Computed values

DFT-LDA run on α-Sn (space group Fd-3m) finished: Poisson's ratio (Voigt–Reuss–Hill average) = 0.247, empirically estimated Vickers hardness = 4.199 GPa, polycrystalline longitudinal sound velocity = 3.720 km s⁻¹, polycrystalline transverse sound velocity = 2.156 km s⁻¹, θD from the mean sound velocity = 222.2 K [experimental value: Debye temperature 210 K (gray, calorimetric, low-temperature limit); Sn (I41/amd): Poisson's ratio 0.36, Vickers hardness 5 kgf/mm² (typical value), longitudinal speed of sound 3.3 km/s (isotropic), transverse speed of sound 1.67 km/s (293 K, isotropic solid)]